Simulation summary

Task: estimate the HSE06 result for Al₂S₂Se₂Zn (space group P2).
Answer: calculated electronic band gap 3.42 eV

Q: What does SOGGA give for CuGaIrPd (space group F4̄3m) (-1% equibiaxial strain in (001))?
A: The calculated electronic band gap is 0.00 eV.

Task: estimate the HSE06 result for CuGa₂Zr (space group P4/mmm) (at p = 1.5 GPa).
Answer: calculated electronic band gap 0.00 eV

Q: What does HSE06 give for ordered GeTe₀.₅Se₁.₅ (space group P3̄m1)?
A: The calculated electronic band gap is 0.00 eV.

Q: What does LDA give for Fe₂Na₂OS₂ (space group I4/mmm)?
A: The calculated electronic band gap is 0.00 eV.

Q: What does HSE12 give for AlRhW₂ (space group Pmm2)?
A: The calculated electronic band gap is 0.00 eV.

Experimentally, PbSb2O6 (P-31m) has an optical gap of 3.54 eV (taking the edge as indirect, at an unstated temperature, by diffuse reflectance, on a powder).
Q: What does evGW0@r2SCAN give for PbSb₂O₆ (lead metaantimonate) (space group C2/m) (at the lattice parameters of PbV₂O₆)?
A: The calculated electronic band gap is 2.50 eV.

Q: What does rSCAN give for H₆PdRb₂ (space group Fm3̄m) (+1.6% axial strain along [110] at fixed cross-section)?
A: The calculated electronic band gap is 3.80 eV.

Task: estimate the HSEsol result for AgInSrZn₂ (space group Imm2).
Answer: calculated electronic band gap 0.00 eV

Task: estimate the HISS result for Pt₂S₅SeV (space group P3m1).
Answer: calculated electronic band gap 0.00 eV

Task: estimate the DD-r2SCANH result for CaTiF₆ (calcium fluorotitanate) (space group Fm3̄m).
Answer: calculated electronic band gap 11.24 eV

Task: estimate the r2SCAN+SOC result for BaGa₂Si₂Sr (space group P4mm).
Answer: calculated electronic band gap 0.00 eV

Task: estimate the PBEsol+DMFT result for Ba₂O₆RuTl (space group Fm3̄m) (remark: not the ground state).
Answer: calculated electronic band gap 1.25 eV

When unstrained SrO (Fm-3m) is measured, the band gap is 5.7 eV.
Q: What does HSE06 give for rock salt strontium monoxide (+1.2% equibiaxial strain in (110))?
A: The calculated electronic band gap is 4.73 eV.

Task: estimate the HSE06 result for GeSc₄Sn₃Ta₄ (space group I4mm).
Answer: calculated electronic band gap 0.00 eV

Q: What does rMS-RPBEl give for Cl₆KNaTe (space group P312)?
A: The calculated electronic band gap is 3.36 eV.

Task: estimate the PBEsol result for Mg2CdZn3S6 (space group P3m1).
Answer: calculated electronic band gap 1.92 eV

Task: estimate the HSE06 result for Ti₂Y (space group R3̄m).
Answer: calculated electronic band gap 0.00 eV

Task: estimate the LDA result for TlPdF3 (space group Pm-3m).
Answer: calculated electronic band gap 0.00 eV

Task: estimate the HSE06 result for AgLaPbSeTe₂ (space group Cmcm).
Answer: calculated electronic band gap 1.62 eV

Task: estimate the rev-vdW-DF2 result for Al₅As₆Ga (space group C222).
Answer: calculated electronic band gap 1.39 eV

Q: What does HSE06 give for BaSr2Ca2Mg (space group I-4m2)?
A: The calculated electronic band gap is 0.00 eV.

Q: What does optB88-vdW give for ScTe (scandium monotelluride) (space group P6̄m2)?
A: The calculated electronic band gap is 0.00 eV.

Task: estimate the PBEsol+DMFT result for HfN₄TiZr₂ (space group Pmm2).
Answer: calculated electronic band gap 0.00 eV

Q: What does HSE06 give for CoFe₂NiPt₂ (space group P4mm) (remark: doubtful: the cell isn't fully relaxed)?
A: The calculated electronic band gap is 0.00 eV.

Task: estimate the DD-RSH-CAM result for rock salt magnesium monosulfide.
Answer: calculated electronic band gap 4.19 eV

Task: estimate the HSE06 result for Bi2Si2O7 (space group C2/m) (at 12 GPa).
Answer: calculated electronic band gap 4.10 eV

Q: What does rVV10 give for BiSc₃Te₆ (space group R3m)?
A: The calculated electronic band gap is 0.29 eV.

Task: estimate the HSE06 result for HNTi (space group F4̄3m).
Answer: calculated electronic band gap 1.28 eV

Q: What does HSE06 give for AgSi₃Sr (space group I4mm) (+2.4% equibiaxial strain in (110), other strain components zero)?
A: The calculated electronic band gap is 0.00 eV.

Experiment gives unstrained GeS2 (amorphous, glass) an optical gap of 3.2 eV (approximate).
Q: What does HSE12s give for GeS2 (space group Fdd2) (+0.8% uniaxial strain along [010])?
A: The calculated electronic band gap is 3.70 eV.

Q: What does AM05 give for Al3GaC2O2 (space group Fmm2)?
A: The calculated electronic band gap is 0.99 eV.